According to r2SCAN meta-GGA, AuLuGe (#186) has an average volume per atom of 20 Å^3/atom. Measurements on it find a volume of 19.68 Å³/atom (diffraction).